DFT results

crystal & space group & system & theory & result & measured \\
\hline
rhombohedral ZnMgTe2 & #160 & - & PET-OMAD-S (machine-learned potential) & elastic constant C44 13.00 GPa; Poisson's ratio (Hill average) 0.330; longitudinal speed of sound in a polycrystal 3.616 km/s; transverse speed of sound in a polycrystal 1.822 km/s; elastic Debye temperature 194.4 K & - \\
tetragonal W2Mo & #139 & - & PET-OMAD-S (machine-learned potential) & elastic constant C44 108.5 GPa; Poisson's ratio (Hill average) 0.326; longitudinal speed of sound in a polycrystal 5.131 km/s; transverse speed of sound in a polycrystal 2.606 km/s; elastic Debye temperature 348.1 K & - \\
Pd2CuSb & P3m1 & - & PET-OMat-S (machine-learned potential) & elastic constant C44 52.04 GPa; Poisson's ratio (Hill average) 0.393; longitudinal speed of sound in a polycrystal 3.703 km/s; transverse speed of sound in a polycrystal 1.557 km/s; elastic Debye temperature 202.3 K & - \\
tetragonal Al2CaSe4 & #82 & - & PET-OMAD-S+D3(BJ) (machine-learned potential) & elastic constant C44 16.81 GPa; Poisson's ratio (Hill average) 0.280; longitudinal speed of sound in a polycrystal 3.845 km/s; transverse speed of sound in a polycrystal 2.126 km/s; elastic Debye temperature 245.6 K & - \\
tetragonal HfTi3CN3 & #99 & - & GFN1-xTB (tight binding) & elastic constant C44 107.0 GPa; Poisson's ratio (Hill average) 0.273; longitudinal speed of sound in a polycrystal 6.930 km/s; transverse speed of sound in a polycrystal 3.873 km/s; elastic Debye temperature 601.8 K & - \\
ferroelectric LiNbO3 & R3c & at 8 GPa & PET-OMAD-S (machine-learned potential) & elastic constant C44 70.66 GPa; Poisson's ratio (Hill average) 0.292; longitudinal speed of sound in a polycrystal 6.912 km/s; transverse speed of sound in a polycrystal 3.744 km/s; elastic Debye temperature 579.9 K & LiNbO3 (R3c) at ambient pressure: C44 60 GPa (single crystal), Poisson's ratio 0.25, longitudinal speed of sound 7300 m/s (single crystal, quasi-longitudinal wave, about 5 deg from Z axis in Y-Z plane), Debye temperature 571 K (from elastic constants, niobium-rich crystal); LiNbO3 (trigonal, R3c) at ambient pressure: transverse speed of sound 3.777 km/s (single crystal, 293 K, Hill average of single-crystal constants, adiabatic, resonance) \\
tetragonal Ga3P2As & #119 & - & PET-OMAD-S (machine-learned potential) & elastic constant C44 56.12 GPa; Poisson's ratio (Hill average) 0.256; Vickers hardness (empirical estimate) 6.436 GPa; longitudinal speed of sound in a polycrystal 5.332 km/s; transverse speed of sound in a polycrystal 3.053 km/s; elastic Debye temperature 366.4 K & - \\
rhombohedral InBPSb & #160 & - & PET-MAD-S 1.6 (machine-learned potential) & elastic constant C44 40.93 GPa; Poisson's ratio (Hill average) 0.242; Vickers hardness (empirical estimate) 7.245 GPa; longitudinal speed of sound in a polycrystal 5.153 km/s; transverse speed of sound in a polycrystal 3.005 km/s; elastic Debye temperature 355.5 K & - \\
fluorite-type LuH2 & - & - & PBEsol & elastic constant C44 81.89 GPa; Drude plasma energy (mean over directions) 5.144 eV; resistivity times mean free path, ρλ (mean over directions) 13.70 10⁻¹⁶ Ω m²; Poisson's ratio (Hill average) 0.228; longitudinal speed of sound in a polycrystal 4.383 km/s; transverse speed of sound in a polycrystal 2.601 km/s & - \\
B2 PdCa & - & - & PBEsol & elastic constant C44 30.20 GPa; Drude plasma energy (mean over directions) 4.749 eV; resistivity times mean free path, ρλ (mean over directions) 16.35 10⁻¹⁶ Ω m²; Poisson's ratio (Hill average) 0.350; longitudinal speed of sound in a polycrystal 3.947 km/s; transverse speed of sound in a polycrystal 1.896 km/s & - \\
CsCl-type RuSc & - & - & PBEsol & elastic constant C44 47.70 GPa; Poisson's ratio (Hill average) 0.338; longitudinal speed of sound in a polycrystal 5.528 km/s; transverse speed of sound in a polycrystal 2.735 km/s; elastic Debye temperature 363.4 K & - \\
V & Im-3m & at 12 GPa & LDA & elastic constant C44 7.31 GPa; Poisson's ratio (Hill average) 0.451; longitudinal speed of sound in a polycrystal 6.347 km/s; transverse speed of sound in a polycrystal 1.891 km/s; elastic Debye temperature 281.1 K & V (Im-3m) at ambient pressure: C44 42.6 GPa (single crystal), longitudinal speed of sound 6.02 km/s, Debye temperature 380 K (compiled low-temperature limit); V (bcc, Im-3m) at ambient pressure: Poisson's ratio 0.365, transverse speed of sound 2805 m/s (polycrystal) \\
InCu2Sb & P-6m2 & - & PET-MAD-S 1.6 (machine-learned potential) & elastic constant C44 37.94 GPa; Poisson's ratio (Hill average) 0.358; longitudinal speed of sound in a polycrystal 3.817 km/s; transverse speed of sound in a polycrystal 1.796 km/s; elastic Debye temperature 226.7 K & - \\
cubic In2IrLi & #225 & - & PBEsol & elastic constant C44 76.97 GPa; Poisson's ratio (Hill average) 0.336; longitudinal speed of sound in a polycrystal 4.079 km/s; transverse speed of sound in a polycrystal 2.028 km/s; elastic Debye temperature 264.8 K & - \\
tetragonal BGaAl2N4 & #82 & - & PET-OMat-S (machine-learned potential) & elastic constant C44 192.2 GPa; Poisson's ratio (Hill average) 0.225; Vickers hardness (empirical estimate) 22.00 GPa; longitudinal speed of sound in a polycrystal 9.967 km/s; transverse speed of sound in a polycrystal 5.941 km/s; elastic Debye temperature 921.8 K & - \\
ZrWN & P4/nmm & - & PET-MAD-S 1.6 (machine-learned potential) & elastic constant C44 64.57 GPa; Poisson's ratio (Hill average) 0.324; longitudinal speed of sound in a polycrystal 4.910 km/s; transverse speed of sound in a polycrystal 2.506 km/s; elastic Debye temperature 345.6 K & - \\
zircon-type VLuO4 & - & - & PBEsol & elastic constant C44 46.49 GPa; highest zone-centre vibration of the computed cell 905.5 cm⁻¹; Poisson's ratio (Hill average) 0.334; longitudinal speed of sound in a polycrystal 5.906 km/s; transverse speed of sound in a polycrystal 2.946 km/s; elastic Debye temperature 421.9 K & - \\
full-Heusler SnNi2Hf & - & - & PBEsol & elastic constant C44 83.23 GPa; Poisson's ratio (Hill average) 0.355; longitudinal speed of sound in a polycrystal 4.607 km/s; transverse speed of sound in a polycrystal 2.183 km/s; elastic Debye temperature 297.6 K & Debye temperature 280 K (Heusler) \\
rhombohedral AlInSb2 & #160 & - & PET-OMAD-S (machine-learned potential) & elastic constant C44 22.05 GPa; Poisson's ratio (Hill average) 0.275; Vickers hardness (empirical estimate) 3.756 GPa; longitudinal speed of sound in a polycrystal 3.990 km/s; transverse speed of sound in a polycrystal 2.222 km/s; elastic Debye temperature 232.6 K & - \\
cubic AlAgPtRu & #216 & - & r2SCAN & elastic constant C44 88.19 GPa; Drude plasma energy (mean over directions) 5.182 eV; resistivity times mean free path, ρλ (mean over directions) 7.796 10⁻¹⁶ Ω m²; Poisson's ratio (Hill average) 0.367; longitudinal speed of sound in a polycrystal 4.792 km/s; transverse speed of sound in a polycrystal 2.196 km/s & - \\
tetragonal W2Ge3 & #139 & - & PET-OMAD-S (machine-learned potential) & elastic constant C44 53.43 GPa; Poisson's ratio (Hill average) 0.319; longitudinal speed of sound in a polycrystal 4.858 km/s; transverse speed of sound in a polycrystal 2.506 km/s; elastic Debye temperature 338.9 K & - \\
fcc Cu & - & - & rev-vdW-DF2 & elastic constant C44 75.81 GPa; Poisson's ratio (Hill average) 0.342; longitudinal speed of sound in a polycrystal 4.832 km/s; transverse speed of sound in a polycrystal 2.367 km/s; elastic Debye temperature 345.4 K & C44 75 GPa (from elastic measurements), Poisson's ratio 0.34 (polycrystal, 295 K), longitudinal speed of sound 5010 m/s (298 K, rolled), transverse speed of sound 2260 m/s, or 2.26 km/s (mean value), Debye temperature 315 K (fcc, mean value) \\
CuAu-ordered InGaSb2 & - & - & PET-OMAD-S (machine-learned potential) & elastic constant C44 29.86 GPa; Poisson's ratio (Hill average) 0.274; Vickers hardness (empirical estimate) 3.430 GPa; longitudinal speed of sound in a polycrystal 3.596 km/s; transverse speed of sound in a polycrystal 2.007 km/s; elastic Debye temperature 210.6 K & - \\
trigonal TiHf2CN2 & #164 & - & PET-OMat-S (machine-learned potential) & elastic constant C44 172.6 GPa; Poisson's ratio (Hill average) 0.227; longitudinal speed of sound in a polycrystal 6.529 km/s; transverse speed of sound in a polycrystal 3.878 km/s; elastic Debye temperature 569.5 K & - \\
tetragonal Sn3Si5 & #115 & - & PBEsol & elastic constant C44 51.13 GPa; Poisson's ratio (Hill average) 0.248; Vickers hardness (empirical estimate) 6.216 GPa; longitudinal speed of sound in a polycrystal 5.460 km/s; transverse speed of sound in a polycrystal 3.162 km/s; elastic Debye temperature 357.2 K & - \\
cubic SnAg2Y & #225 & - & LDA & elastic constant C44 44.19 GPa; Poisson's ratio (Hill average) 0.401 & - \\
tetragonal PtCu2W & #123 & - & PET-OMat-S (machine-learned potential) & elastic constant C44 57.54 GPa; Poisson's ratio (Hill average) 0.413; longitudinal speed of sound in a polycrystal 4.073 km/s; transverse speed of sound in a polycrystal 1.568 km/s; elastic Debye temperature 219.1 K & - \\
tetragonal Ru2NbTa & #123 & - & MACE-MPA-0 (machine-learned potential) & elastic constant C44 42.49 GPa; Poisson's ratio (Hill average) 0.354; longitudinal speed of sound in a polycrystal 4.873 km/s; transverse speed of sound in a polycrystal 2.317 km/s; elastic Debye temperature 306.4 K & - \\
Ca2PBr & R-3m & - & PET-OMat-S (machine-learned potential) & elastic constant C44 16.29 GPa; Poisson's ratio (Hill average) 0.244; longitudinal speed of sound in a polycrystal 4.607 km/s; transverse speed of sound in a polycrystal 2.679 km/s; elastic Debye temperature 293.1 K & - \\
zinc-blende ZnSe & - & - & PBEsol & elastic constant C44 39.59 GPa; Poisson's ratio (Hill average) 0.308; longitudinal speed of sound in a polycrystal 4.405 km/s; transverse speed of sound in a polycrystal 2.321 km/s; elastic Debye temperature 274.0 K & C44 39.84 GPa (cubic, single crystal, 300 K, ultrasonic), Poisson's ratio 0.29, longitudinal speed of sound 4.27 km/s (298 K), transverse speed of sound 2.46 km/s, Debye temperature 276 K (calorimetric, T→0 limit from published cryogenic heat capacities) \\
tetragonal MoCoSi4 & #123 & - & MACE-MPA-0 (machine-learned potential) & elastic constant C44 69.58 GPa; Poisson's ratio (Hill average) 0.314; longitudinal speed of sound in a polycrystal 7.931 km/s; transverse speed of sound in a polycrystal 4.130 km/s; elastic Debye temperature 592.1 K & - \\
trigonal InAgAu2 & #156 & - & PET-OMAD-S (machine-learned potential) & elastic constant C44 31.83 GPa; Poisson's ratio (Hill average) 0.400; longitudinal speed of sound in a polycrystal 3.156 km/s; transverse speed of sound in a polycrystal 1.287 km/s; elastic Debye temperature 164.9 K & - \\